DFT results

At the r2SCAN+D3(BJ) level, GeSSe (P3m1) (remark: without LO-TO splitting) shows a highest-frequency Γ mode without LO–TO splitting of 368 cm^-1.

At the MACE-MPA-0 (machine-learned potential) level, FeCrAs2 (P-3m1) (remark: doubtful: it relaxed to a cell whose proportions differ from the given one's by over 8%; without LO-TO splitting) shows a highest-frequency Γ mode without LO–TO splitting of 225 cm^-1.

According to PET-OMAD-S (machine-learned potential), ordered Sn0.2Ge0.4Si0.4 (R3m) (remark: without LO-TO splitting) has a highest-frequency Γ mode without LO–TO splitting of 453 cm^-1.

According to SevenNet-0 (machine-learned potential), ordered Si0.625Ge0.375 (P-43m) (remark: without LO-TO splitting) has a highest-frequency Γ mode without LO–TO splitting of 368 cm^-1.

At the r2SCAN+D3(BJ)-ATM level, K2TaNbO6 (Fm-3m) (remark: without LO-TO splitting) shows a highest-frequency Γ mode without LO–TO splitting of 919 cm^-1.

According to PBEsol, wurtzite LiF (P63mc) (+2% biaxial strain parallel to (11-20)) (remark: without LO-TO splitting) has a highest-frequency Γ mode without LO–TO splitting of 529 cm^-1. In the lab, unstrained LiF (Fm-3m) shows a highest zone-centre phonon of 305.2 cm⁻¹.

At the PET-MAD-S 1.6 (machine-learned potential) level, Ta2Zr3CN4 (I4/mmm) (remark: without LO-TO splitting) shows a highest-frequency Γ mode without LO–TO splitting of 573 cm^-1.

According to r2SCAN, hcp Hf (P63/mmc) (remark: without LO-TO splitting) has a highest-frequency Γ mode without LO–TO splitting of 94 cm^-1.

According to PBEsol, ScInN2 (P4/mmm) (remark: without LO-TO splitting) has a highest-frequency Γ mode without LO–TO splitting of 507 cm^-1.

According to PET-OMAD-S+D3(BJ) (machine-learned potential), BaCdF2Cl2 (R-3m) (remark: without LO-TO splitting) has a highest-frequency Γ mode without LO–TO splitting of 334 cm^-1.

According to PBEsol+D3, LiO3Cl (P21/m) (remark: doubtful: it relaxed to a cell whose proportions differ from the given one's by over 8%; without LO-TO splitting) has a highest-frequency Γ mode without LO–TO splitting of 990 cm^-1.

At the LDA level, ordered Ge0.75Si0.25 (P-3m1) ((11-20) plane strained biaxially by +2%, remaining dimensions unchanged) (remark: without LO-TO splitting) shows a highest-frequency Γ mode without LO–TO splitting of 383 cm^-1.